AuPd₄Ba₂Ge₃ in P4̄m2, mercury substituting for gold, on 1 of 4 sublattice sites by hybrid DFT (HSE06) -> average DOS within approximately ±0.4 eV of the Fermi level 0.412 states/eV per atom
Al₄GaAg₂(112̄0) slab in R3̄m, 7.5 Å slab by MS-PBEl (remark: doubtful: it includes the strain energy of another functional's geometry) -> surface energy γ 0.89 J/m²
GaZnPd₂Sr in I4̄m2, neutral zinc vacancy, supercell of 25 atoms by DFT (r2SCAN) -> average DOS within approximately ±0.4 eV of the Fermi level 0.421 states/eV per atom
Bi₂Se₃O₁₀ in C2/c, manganese substituting for selenium (3-fold site), on 1 of 6 sublattice sites by r2SCAN+rVV10 -> theoretical largest energy gap near the Fermi level 2.120 eV, theoretical E_LUMO − E_HOMO 2.120 eV
Pd8InGa2 in Immm, (001) surface, 18.2 Å film by HSEsol -> average DOS within approximately ±0.2 eV of the Fermi level 0.276 states/eV per atom
PtRhSr₂N in P4/mmm by DFT (PBEsol) -> bulk elastic modulus 84 GPa
Y₆SiS₅ in C2/m by HISS -> average DOS within approximately ±0.4 eV of the Fermi level 0.310 states/eV per atom
HgSe in Pnma by SevenNet-l3i5+D3(BJ) (machine-learned potential) (remark: doubtful: it relaxed to a cell whose proportions differ from the given one's by over 8%) -> volume per atom 27.1 Å^3/atom; vs measured: HgSe (F-43m): volume 28.15 Å³/atom (diffraction)